Simulation summary

We ran r2SCAN+rVV10 on double perovskite MgBa2TeO6 and found that its formation energy is -2.6 eV per atom.
When VRu2Ge (space group Fm-3m, cubic) is calculated with r2SCAN, the formation energy is -0.4 eV per atom.
When Mo3Zn2Li2O12 (space group P-1, triclinic) is calculated with r2SCAN+U, the formation energy is -2.0 eV per atom.
When Hf3MgN4 (space group R-3m, rhombohedral) is calculated with r2SCAN, the formation energy is -1.8 eV per atom.
We ran r2SCAN+D4 on HfGeTe4 (space group Cmc21, orthorhombic) and found that its formation energy is -0.5 eV per atom.
We ran r2SCANh on VSr2N3 (space group C2/c, monoclinic) and found that its formation energy is -1.4 eV per atom.
When IrNd3 (space group Pnma, orthorhombic) is calculated with r2SCAN+rVV10, the formation energy is -0.5 eV per atom.
We ran r2SCAN on NiNd5S4 (space group C2/m, monoclinic) and found that its formation energy is -1.9 eV per atom.
When PdNi4Hf (space group F-43m, cubic) is calculated with PBEsol, the formation energy is -0.5 eV per atom.
When BiRbO2 (space group C2/c, monoclinic) is calculated with r2SCAN+rVV10, the formation energy is -1.5 eV per atom.
When CoCaOS (space group P63mc, hexagonal) is calculated with r2SCAN+rVV10, the formation energy is -1.9 eV per atom.
We ran r2SCAN+rVV10 on OsIrSb4C6O6F26 (space group P1, triclinic) and found that its formation energy is -1.9 eV per atom.
When CdY2S4 thiospinel is calculated with r2SCANh, the formation energy is -2.0 eV per atom.
When Ti7SnC16O48 (space group P-1, triclinic) is calculated with r2SCANh, the formation energy is -1.9 eV per atom.
When SnTi3O8 (space group P-421m, tetragonal) is calculated with r2SCAN, the formation energy is -2.9 eV per atom.
We ran r2SCAN on Li4Ge5O12 (space group P-1, triclinic) and found that its formation energy is -2.0 eV per atom.
When TaLa6O12 (space group P-1, triclinic) is calculated with PBE0, the formation energy is -3.4 eV per atom.
When ordered Bi2Te1.5S1.5 (space group R3m, rhombohedral) is calculated with r2SCAN+D4, the formation energy is -0.4 eV per atom.
We ran HSE06 on α-strontium carbodiimide (space group Pnma, orthorhombic) and found that its formation energy is -0.9 eV per atom. In experiments on SrCN2 (phase not stated), the formation enthalpy is -72.5 kcal/mol (298 K).
We ran r2SCAN+U on α-manganese(II) orthogermanate and found that its formation energy is -2.0 eV per atom.
We ran r2SCAN+rVV10 on perite (BiPbO2Cl) and found that its formation energy is -1.5 eV per atom.
We ran r2SCAN+rVV10 on ordered Sn0.25Ge0.5Si0.25 (space group I-42d, tetragonal) and found that its formation energy is 0.0 eV per atom.
When ordered GaAs0.75P0.25 (space group P-43m, cubic) is calculated with r2SCAN+rVV10, the formation energy is -0.5 eV per atom.
We ran r2SCAN+rVV10 on X2-Lu2SiO5 (space group C2/c) and found that its formation energy is -3.7 eV per atom.
We ran r2SCAN+rVV10 on KAuGa3 (space group I4mm) and found that its formation energy is -0.2 eV per atom.
When Mg2Si (space group Pnma) is calculated with r2SCAN, the formation energy is -0.1 eV per atom. Experimentally, Mg2Si (Fm-3m) has a formation enthalpy of -67 kJ/mol, or -0.23 eV/atom.
When Ti7TaC16O48 (space group P-1, triclinic) is calculated with r2SCAN, the formation energy is -2.0 eV per atom.
We ran r2SCAN+rVV10 on SnZnAg2Te4 (space group I-4, tetragonal) and found that its formation energy is -0.2 eV per atom.
When VLiOF4 (space group P-1, triclinic) is calculated with r2SCAN, the formation energy is -2.9 eV per atom.
We ran r2SCAN+rVV10 on Al2GeS (space group I-42d, tetragonal) and found that its formation energy is -0.5 eV per atom.
When orthorhombic MgSiN2 (space group Pna21) is calculated with r2SCAN, the formation energy is -1.4 eV per atom.
We ran PBEsol on InAlBi2 (space group I-42d) and found that its formation energy is 0.1 eV per atom.